First-principles data

[PBE+U] DyVO4 (I41/amd): lattice constant a = 7.193 Å, c = 6.317 Å; vs measured: a = 7.143, c = 6.313 Å (zircon)
[vdW-DF2] MgZn2-type HfMn2: lattice constant a = 4.974 Å, c = 8.319 Å; vs measured: a = 4.995, c = 8.213 Å (MgZn2 type, X-ray powder diffraction)
[DFT-PBE] CuAlTe2 (I-42d): lattice constant a = 6.098 Å, c = 12.093 Å; vs measured: a = 5.976, c = 11.8 Å (chalcopyrite, 298 K)
[PBE+D3] Cs2AgBiCl6 double perovskite (Fm-3m): lattice constant a = 10.803 Å; vs measured: a = 10.793 Å (cubic double perovskite, single crystal, 298 K, single-crystal X-ray diffraction)